GGA-PBEsol predicts that tetragonal CdTe₄Zn₃ (space group P-4m2) (remark: doubtful) has a total (electronic + ionic) dielectric constant of 11.7.
GGA-PBEsol gives ScBiS3 (space group R3c) a total (electronic + ionic) dielectric constant of 35.0.
r²SCAN predicts that monoclinic ClHK₂S (space group P2₁/m) has a total (electronic + ionic) dielectric constant of 5.4.
r2SCAN+D3(BJ)-ATM gives cubic BaO₃Zr (+3% shear strain between [110] and [001]) a total (electronic + ionic) dielectric constant of 52.6. Measurements on unstrained BaO3Zr (Pm-3m) find a static permittivity of 43 (ceramic, at 1 MHz).
r2SCAN+D3(BJ)-ATM gives tetragonal GaP (space group P4₂/mnm) a total (electronic + ionic) dielectric constant of 10.7. As measured, GaP (F-43m) has a static permittivity of 11.11.
r²SCAN predicts that rhombohedral AlAsPSc (space group R3m) has a total (electronic + ionic) dielectric constant of 11.4.
PBEsol+D4 gives CsKH2 (space group R3m) (on the lattice of CsRbH2) a total (electronic + ionic) dielectric constant of 8.8.
GGA-PBEsol predicts that tetragonal LiNaRb₂Te₂ (space group P-4m2) has a total (electronic + ionic) dielectric constant of 9.2.
r²SCAN predicts that BeZn3S4 (space group P-43m) has a total (electronic + ionic) dielectric constant of 8.3.
GGA-PBEsol gives K2HgSiSSe3 (space group Cm) (remark: doubtful) a total (electronic + ionic) dielectric constant of 11.6.
r2SCAN+D3(BJ) predicts that tetragonal Ga₂MgN₄Si (space group I-42m) (at 9 GPa) has a total (electronic + ionic) dielectric constant of 8.4.
r²SCAN gives O₂Ti(B) (space group C2/m) a total (electronic + ionic) dielectric constant of 29.8. When TiO2 (phase not stated) is measured, the static permittivity is 85 (ceramic, 298 K).
r2SCAN+D3(BJ) gives cubic O₆SbScSr₂ (space group Fm-3m) a total (electronic + ionic) dielectric constant of 30.4. Experimentally, O6SbScSr2 (tetragonal) has a static permittivity of 12.5 (at 1 MHz).
r²SCAN predicts that cubic F₆MgSn (space group Fm-3m) (at 8 GPa) has a total (electronic + ionic) dielectric constant of 4.6.
GGA-PBEsol predicts that tetragonal Ba₂O₅Sc₂ (space group P4/mmm) has a total (electronic + ionic) dielectric constant of 31.4.
r²SCAN predicts that Th4N4I3Br (space group I4mm) has a total (electronic + ionic) dielectric constant of 17.3.
r²SCAN predicts that triclinic AgCaKSSe (space group P-1) has a total (electronic + ionic) dielectric constant of 8.7.
GGA-PBEsol gives TlPS2Se2 (space group P1) (remark: doubtful) a total (electronic + ionic) dielectric constant of 15.5.
r²SCAN predicts that orthorhombic InLaS₃ (space group Pnma) has a total (electronic + ionic) dielectric constant of 23.1.
GGA-PBEsol gives tetragonal KP₃ (space group I4/mcm) (remark: doubtful) a total (electronic + ionic) dielectric constant of 9.5.
r²SCAN predicts that triclinic F₂Li (space group P-1) has a total (electronic + ionic) dielectric constant of 6.1.
GGA-PBEsol gives delafossite YCuO2 (space group R-3m) (+2% biaxial strain in the (11-20) plane, other dimensions held) a total (electronic + ionic) dielectric constant of 12.1.
GGA-PBEsol gives monoclinic BrClH₂K₄ (space group P2/m) (at 4 GPa) a total (electronic + ionic) dielectric constant of 5.1.
GGA-PBEsol gives monoclinic Ca₂F₈Sn (space group C2/m) (+2.25% shear strain between [010] and [001]) a total (electronic + ionic) dielectric constant of 8.0.
GGA-PBEsol predicts that InGa3Al4N8 (space group R3m) (remark: doubtful) has a total (electronic + ionic) dielectric constant of 9.9.
GGA-PBEsol predicts that monoclinic HgMgO₃Zn (space group P2/m) (-2% uniaxial strain along [001]) (remark: doubtful) has a total (electronic + ionic) dielectric constant of 14.9.
r2SCAN+D3(BJ)-ATM gives YInO3 (space group Pnma) (at 6 GPa) a total (electronic + ionic) dielectric constant of 30.9. When YInO3 (P63cm) at ambient pressure is measured, the static permittivity is 10 (295 K, impedance spectroscopy).
GGA-PBEsol predicts that monoclinic CaP₄ (space group P2₁/c) (remark: doubtful) has a total (electronic + ionic) dielectric constant of 13.3.
GGA-PBEsol predicts that tetragonal Mg₄PbSeTe₄ (space group I4/mmm) (remark: doubtful) has a total (electronic + ionic) dielectric constant of 33.4.
r²SCAN gives Fr2NbOF5 (space group I4mm) (-4.5% uniaxial strain along [100], other dimensions held) a total (electronic + ionic) dielectric constant of 5.9.
GGA-PBEsol gives 10H-SZn (-1.6% biaxial strain in the (0001) plane) a total (electronic + ionic) dielectric constant of 8.8. Experimentally, unstrained SZn (F-43m) has a static permittivity of 8.9 (300 K, oscillator fit to infrared reflectivity).
GGA-PBEsol predicts that Hf3N4 (space group Fd-3m) (remark: doubtful) has a total (electronic + ionic) dielectric constant of 63.9. When Hf3N4 (amorphous) is measured, the static permittivity is 30 (film, grown by atomic layer deposition).